{"formula": "Y2Hf2NbN6", "sg": "#12", "xc": "r²SCAN", "enthalpy of formation [eV per atom]": -1.73}
{"formula": "L10 PtZn", "xc": "PBEsol", "atomic volume [Å³/atom]": 13.9, "observed": "volume = 14.40 Å³/atom (diffraction)"}
{"formula": "BaLu2Hf4S12", "sg": "#12", "xc": "r²SCAN", "ε∞ (r2SCAN)": 5.38}
{"formula": "BiAsO3", "sg": "#14", "xc": "r²SCAN", "theoretical smallest direct gap [eV]": 3.52}
{"formula": "OsPd11Au4Sn16", "sg": "P-3m1", "case": "(10-10) surface", "xc": "the study of adsorption in HSE06+D4 (starting from r2SCAN's structures)", "E_ads(H) from HSE06+D4 [eV]": -0.76, "E_ads(S) from HSE06+D4 [eV]": -1.24, "HSE06-D4 adsorption energy of H relative to that of S [eV]": 0.47}
{"formula": "ThPdAuSi2", "sg": "#119", "xc": "r²SCAN", "bulk modulus [GPa]": 149}
{"formula": "Na4Mg3ZnH12", "sg": "P-1", "xc": "r²SCAN", "net magnetization [Bohr magnetons per atom]": 0.00}
{"formula": "SmTiO2N", "sg": "#7", "xc": "r²SCAN", "atomic volume [Å³/atom]": 11.8}
{"formula": "Cs4Ta3VN8", "sg": "P-4", "xc": "r²SCAN", "net magnetization [Bohr magnetons per atom]": 0.00}
{"formula": "sodium aluminate (NaAlO2)", "sg": "#8", "xc": "r²SCAN", "shear modulus [GPa]": 45, "elastic modulus (E) [GPa]": 116}
{"formula": "Li3Hf9N11", "sg": "#164", "xc": "r²SCAN", "volumetric mass density [g/cm^3]": 11.19, "energy relative to the most stable decomposition products [meV atom⁻¹]": 130, "cohesive energy [eV per atom]": 6.63, "electronic DOS g(EF) [per eV per atom]": 0.17}
{"formula": "beta-cristobalite-type GeO2", "sg": "I-42d", "xc": "HSE06", "enthalpy of formation [eV per atom]": -1.69, "observed": "GeO2 (phase not stated): formation enthalpy = -558 kJ/mol, or -1.93 eV/atom (298 K)"}
{"formula": "Mg2ZnO3", "sg": "#63", "xc": "r²SCAN", "net magnetization [Bohr magnetons per atom]": 0.00}
{"formula": "AgAlGeS4", "sg": "I-4", "case": "(100) surface, slab: large", "xc": "the study of adsorption in HSE06+D4 (starting from r2SCAN's structures)", "energy of adsorption of CO from the D4-corrected HSE06 hybrid functional [eV]": -0.48}
{"formula": "Ca2Tl3InN", "sg": "R3m", "xc": "r²SCAN", "shear modulus [GPa]": 15, "elastic modulus (E) [GPa]": 41}
{"formula": "ZrZnAsN", "sg": "#59", "xc": "r²SCAN", "bulk modulus [GPa]": 112}